{"formula": "BiU2N2", "sg": "I4/mmm", "xc": "r2SCAN", "site magnetic moment (max.) [μ_B]": 1.41, "net magnetization [T]": 0.37, "abs((N_↑ − N_↓)/(N_↑ + N_↓)) at EF [%]": 68, "energetic preference for ferromagnetism over the lowest-lying alternative ordering [meV per magnetic atom]": 9}
{"formula": "GdNiO2", "sg": "C2/m", "xc": "r2SCAN+U", "site magnetic moment (max.) [μ_B]": 6.85, "net magnetization [T]": 0.00, "energetic preference for ferromagnetism over the lowest-lying alternative ordering [meV per magnetic atom]": -7}
{"formula": "hexagonal MnPtGa", "sg": "P63/mmc", "lab value": "saturation moment per atom = 1.05 μB (Ni2In type, powder, magnetometry)", "xc": "r2SCAN", "site magnetic moment (max.) [μ_B]": 4.03, "net magnetization [T]": 1.05, "abs((N_↑ − N_↓)/(N_↑ + N_↓)) at EF [%]": 2}
{"formula": "orthorhombic CaUPt2Ge2", "sg": "Pmn21, #31", "xc": "r2SCAN", "site magnetic moment (max.) [μ_B]": 2.23, "net magnetization [T]": 0.00, "abs((N_↑ − N_↓)/(N_↑ + N_↓)) at EF [%]": 0.00, "energetic preference for ferromagnetism over the lowest-lying alternative ordering [meV per magnetic atom]": -27}
{"formula": "NiV4S8", "sg": "C2/m", "xc": "r2SCAN", "site magnetic moment (max.) [μ_B]": 1.38, "net magnetization [T]": 0.00, "energetic preference for ferromagnetism over the lowest-lying alternative ordering [meV per magnetic atom]": -5}
{"formula": "CuP2O6", "sg": "C2/c", "xc": "r2SCAN", "remark": "the magnetic order is undecided", "site magnetic moment (max.) [μ_B]": 0.75, "net magnetization [T]": 0.00, "energetic preference for ferromagnetism over the lowest-lying alternative ordering [meV per magnetic atom]": 0.0}
{"formula": "tetragonal GeVO4", "sg": "I41/amd, #141", "xc": "r2SCAN", "remark": "the magnetic order is undecided", "site magnetic moment (max.) [μ_B]": 0.89, "net magnetization [T]": 0.19, "energetic preference for ferromagnetism over the lowest-lying alternative ordering [meV per magnetic atom]": 0.0}
{"formula": "hexagonal Ra2Mn2Sb2O", "sg": "P63/mmc, #194", "xc": "r2SCAN+rVV10", "site magnetic moment (max.) [μ_B]": 3.72, "net magnetization [T]": 0.00, "energetic preference for ferromagnetism over the lowest-lying alternative ordering [meV per magnetic atom]": -88}
{"formula": "tetragonal Gd2AuBi4", "sg": "P-4m2, #115", "xc": "r2SCAN+rVV10", "site magnetic moment (max.) [μ_B]": 7.11, "net magnetization [T]": 0.00, "abs((N_↑ − N_↓)/(N_↑ + N_↓)) at EF [%]": 0.00, "energetic preference for ferromagnetism over the lowest-lying alternative ordering [meV per magnetic atom]": -16}
{"formula": "cubic Ti6IrAu", "sg": "Pm-3, #200", "xc": "r2SCAN", "remark": "the magnetic order is undecided", "site magnetic moment (max.) [μ_B]": 0.41, "net magnetization [T]": 0.09, "abs((N_↑ − N_↓)/(N_↑ + N_↓)) at EF [%]": 1, "energetic preference for ferromagnetism over the lowest-lying alternative ordering [meV per magnetic atom]": -7}
{"formula": "λ-MnO2", "lab value": "MnO2 (P42/mnm): ordered moment = 2.34 μB (for Mn)", "xc": "r2SCAN+U", "site magnetic moment (max.) [μ_B]": 2.70, "energetic preference for ferromagnetism over the lowest-lying alternative ordering [meV per magnetic atom]": 5}
{"formula": "rhombohedral BaLa2Ru", "sg": "R-3m, #166", "xc": "r2SCAN", "remark": "the magnetic order is undecided", "site magnetic moment (max.) [μ_B]": 0.13, "net magnetization [T]": 0.01, "abs((N_↑ − N_↓)/(N_↑ + N_↓)) at EF [%]": 42}